First-principles data

According to DFT (LDA), Sn3S5Se (space group P3m1) has an atomic volume of 22 Å3/atom.

Measurements on TiN (Fm-3m) find a volume of 9.49 Å³/atom (diffraction). According to DFT-PBEsol, rock-salt titanium mononitride (space group Fm-3m) has an atomic volume of 9 Å3/atom.

According to rigid-ion Morse (force field), Ca3MgO4 (space group P4/mmm) has a bulk modulus B0 of 126 GPa.

According to PBE+U, F11NaSrV2 (space group I4/m) has a calculated Eg sampled on the k-grid (possibly larger than the full-zone gap, set to 0 when less than 0.1 eV) of 2.11 eV.

At the DFT-PBE level, a nanosheet of MoReSe4 (+1.5% uniaxial strain along a shortest lattice vector) shows an in-plane lateral strain of -0.288 %.

In experiments on Nb2O5 (U3O8 type), the band gap is 3.3 eV. At the HSEsol level, niobia (space group Pbam) shows a calculated band gap Eg of 4.0 eV.

At the DFT-r2SCAN level, AgCu3O2 (space group Cmce) (+2% biaxial strain in the (001) plane, other dimensions held) shows a calculated band gap Eg of 0.7 eV.

According to DFT-PBE, AsCrTi4 (space group P4/mcc) has a lattice parameter a of 6.045 Å and a c-axis length of 5.340 Å.

According to DFT-r2SCAN, Ge4SeSn4Te7 (space group Cm) (-0.75% biaxial strain in the (100) plane) has a lattice parameter a of 30.40 Å, a unit cell dimension b of 4.275 Å, a c-axis length of 7.448 Å, a D_calc of 5.980 g/cm3, an average nearest-neighbour interatomic distance of 2.827 Å and a smallest first-neighbour distance of selenium of 2.573 Å.

At the revPBE+D3(BJ) level, a nanosheet of indium(II) selenide shows an average in-plane Young's modulus of the sheet of 22.64 N/m.

According to DFT-HSE06, Al2N4ScY (space group Pmm2) (-3% uniaxial strain along [100]) has a calculated lowest direct bandgap of 1.910 eV.

In experiments on SiC (R3m), the volume is 10.33 Å³/atom (diffraction). At the SCAN level, B1 carborundum shows an atomic volume of 8 Å3/atom.